DFT results

Crystal & Symmetry & System & Functional & Remark & Result & measured \\
\hline
trigonal ordered MnS$_{0.5}$Se$_{0.5}$ & No. 156 & - & hybrid DFT (HSE06) & - & net spin moment 2.5 μ_B/atom & - \\
ScAuSi & P-6m2 & -1% biaxial strain in the (0001) plane & DFT-PBEsol & doubtful: the average over energy may be far from the value at the Fermi level itself, and can even change the other way & D(E) averaged from about 0.2 eV below to about 0.2 eV above E$_{F}$ 0.374 states/eV per atom & - \\
H2MnO2 & - & sheet & PBE+D2 & - & E$_{vac}$ − E$_{F}$ 1.9 eV & - \\
cinnabar (mercury(II) sulfide) & No. 154 & -1% (0001) biaxial strain & revPBE+D3(BJ) & - & CBM effective mass 0.64 m₀ & unstrained HgS (β, F-43m): electron mass = 0.028 m_e \\
orthorhombic WVO$_{4}$ & No. 65 & in the ferromagnetic phase & DFT-PBE & - & B$_{0}$ 216 GPa & - \\
Ni2HfSrSb2 & R3m, No. 160 & - & MACE-MPA-0 (machine-learned potential) & - & c$_{44}$ 38.62 GPa & - \\
PbSe & - & sheet & PET-OMAD-S (machine-learned potential) & without LO-TO splitting & highest phonon wavenumber at q = 0 (without LO–TO splitting) 186 cm⁻¹ & - \\
tetragonal ordered Hf$_{0.5}$Ti$_{0.5}$O$_{2}$ & No. 113 & uniaxially strained by -1% along [100] & DFT (r2SCAN) & - & m$_{h}$* (harmonic average over directions) 2.334 m₀ & - \\
rhombohedral ordered Si$_{0.5}$Ge$_{0.5}$ & No. 160 & +0.5% (0001) biaxial strain & DFT-PBEsol & - & ΔE vs. the undeformed cell 0.634 meV atom⁻¹; avg. in-plane stress (+ = tension) 0.946 GPa & - \\
t-platinum dibismuthide & - & +2.4% (0001) biaxial strain & DFT-PBE & - & D(E) averaged from about 0.2 eV below to about 0.2 eV above E$_{F}$ 0.500 states/eV per atom; avg. in-plane stress (+ = tension) 1.843 GPa & - \\
SI & Aea2 & - & rev-vdW-DF2 & - & m$_{h}$* (harmonic average over directions) 0.545 m₀ & - \\
monoclinic Ca$_{4}$GeN$_{4}$ & No. 14 & +1.5% (010) biaxial strain & DFT (r2SCAN) & - & maximum distance from N to its first-shell neighbors 1.953 Å; strain along the (010) plane normal -0.742 % & - \\
α-LiGaO2 & R-3m & - & DFT (r2SCAN) & - & CBM effective mass 0.42 m₀ & - \\
zinc-blende CdS & F-43m & - & SevenNet-l3i5 (machine-learned potential) & - & mean atomic volume 26 Å3/atom & volume = 24.81 Å³/atom (diffraction) \\
Rb4HCl3 & P4/mmm & -1.5% biaxial strain in the (100) plane & DFT-PBE & - & calculated E$_{gap}$ 3.2 eV & - \\
hexagonal Be$_{2}$InN$_{2}$Cl & No. 187 & - & SevenNet-l3i5+D3(BJ) (machine-learned potential) & - & B$_{0}$ 191 GPa & - \\